We ran HSE on Al$_5$C$_3$N [P6$_3$mc] and found that its calculated energy gap is 1.64 eV. Experimentally, Al5C3N (alloy, P63/mmc) has a band gap of 2.2 eV.
We ran r²SCAN on PbGe$_3$C$_2$ [P3m1] (-2.25% biaxial strain in the (11-20) plane) and found that its average volume per atom is 17.3 Å3/atom.
When Li4CuBr5 [R3m] is calculated with mTASK, the CBM effective mass is 0.48 m₀.
When the Sc-Ti-Ir compound ScTiIr$_2$ [P4/mmm] (on the lattice of ScTiNi2) is calculated with r²SCAN, the density of states N(E) averaged over approximately E$_F$ ± 0.2 eV is 0.726 states/eV per atom and the average Fermi velocity is 3.784 10⁵ m/s.
We ran GGA-PBEsol on titanium molybdenum carbide (Ti$_2$Mo$_2$C$_3$) [R$\bar{3}$m] and found that its density of states N(E) averaged over approximately E$_F$ ± 0.2 eV is 0.500 states/eV per atom.
When C$_2$H$_7$N$_3$S$_2$ [P$\bar{1}$] (at 2 GPa) is calculated with PET-OMAD-S+D3(BJ) (machine-learned potential), the average volume per atom is 8.3 Å3/atom.
We ran HISS on Sr2Lu2O5 [P4/mmm] and found that its calculated minimum vertical band gap is 4.630 eV.
When Pb3Si13 [R3m] (at 6 GPa) is calculated with HSE, the density of states N(E) averaged over approximately E$_F$ ± 0.4 eV is 0.100 states/eV per atom.
We ran rev-vdW-DF2 on ordered VS$_{0.4}$Se$_{0.8}$Te$_{0.8}$ [P3m1] and found that its formation energy per atom is -0.60 eV per atom.
We ran HSE on the Ti-Cu-Ni compound Ti$_5$CuNi$_2$ [P4$_2$/mmc] (remark: doubtful: it includes the strain energy of another functional's geometry) and found that its energy per atom referenced to the I4/mmm atomic arrangement is -3.616 meV/atom.
We ran BEEF-vdW on silver antimonide (Ag$_3$Sb$_2$) [Ibam] (remark: doubtful: it includes the strain energy of another functional's geometry) and found that its formation energy per atom is 0.15 eV per atom.
When the Rh-Co-Ni-Al compound Rh$_2$CoNiAl$_4$ [R$\bar{3}$m] is calculated with GGA-PBEsol, the average volume per atom is 12.4 Å3/atom.
When rubidium lead rhodium fluoride (RbPbRhF$_6$) [F$\bar{4}$3m] (at 6 GPa) is calculated with HSE (remark: doubtful), the hole effective mass (harmonic mean over directions) is 5.101 m₀.
We ran rev-vdW-DF2 on Hg$_3$Bi$_2$S$_2$Cl$_8$ [C2/m] (+0.8% biaxial strain in the (100) plane) and found that its average volume per atom is 27.1 Å3/atom. In the lab, unstrained Hg3Bi2S2Cl8 (C2/m) shows a volume of 26.40 Å³/atom (293 K, diffraction).
We ran r²SCAN on the Ta-Nb-W compound Ta$_2$NbW$_8$ [C2/m] (at 3 GPa) and found that its distance from tungsten to the furthest atom in its first coordination sphere is 2.786 Å and its ΔV/V$_0$ is -1.026 %.
We ran DFT-LDA on TaMo$_3$Se$_7$Te [P3m1] and found that its density of states N(E) averaged over approximately E$_F$ ± 0.4 eV is 0.256 states/eV per atom.
When niobium telluride (NbTe$_2$) [P6$_3$/mmc] (+2% biaxial strain in the (0001) plane) is calculated with r²SCAN, the density of states N(E) averaged over approximately E$_F$ ± 0.4 eV is 0.662 states/eV per atom.
When the Ti-Mn-Fe-Ni compound Ti$_{10}$Mn$_8$FeNi [I4/mmm] is calculated with GGA-PBEsol (remark: doubtful), the density of states N(E) averaged over approximately E$_F$ ± 0.4 eV is 1.061 states/eV per atom.
We ran GGA-PBEsol on Lu2PN2 [I4/mmm] and found that its mass density is 8.942 g/cm3, its mean nearest-neighbour (NN) spacing is 2.377 Å, its lattice constant a is 3.449 Å, its cell parameter along the c axis is 12.76 Å and its average of the 4 shortest interatomic distances from the Lu site is 2.212 Å.
When the Ti-Fe-Ga compound TiFe$_2$Ga [Fm$\bar{3}$m] (+1.5% biaxial strain in the (001) plane) is calculated with GGA-PBEsol, the average volume per atom is 12.1 Å3/atom. As measured, unstrained TiFe2Ga (Fm-3m) has a volume of 12.54 Å³/atom (diffraction).
When Y4GaScN6 [C2/m] is calculated with GGA-PBEsol, the hole effective mass (harmonic mean over directions) is 0.408 m₀.
When HfZr$_4$C$_4$P [I4/mmm] is calculated with MACE-MPA-0 (machine-learned potential), the formation energy per atom is -0.87 eV per atom.
We ran r²SCAN+D3(BJ) on W$_3$TaS$_2$Se$_4$Te$_2$ [P3m1] (P3m1 order with 8% unlike pairs) and found that its formation energy per atom is -0.61 eV per atom.
When indium manganese gallium fluoride (InMnGaF$_6$) [P312] is calculated with GGA-PBEsol, the hole effective mass (harmonic mean over directions) is 3.207 m₀, the largest local spin magnetic moment μ$_{spin}$ is 4.550 μB, the magnetocrystalline anisotropy energy (MAE, easy axis positive) is 0.001 meV/atom, the magnetocrystalline anisotropy energy density (positive for an easy axis) is 0.012 MJ/m³ and the μ$_{orb}$ of the most magnetic element is 0.001 μB.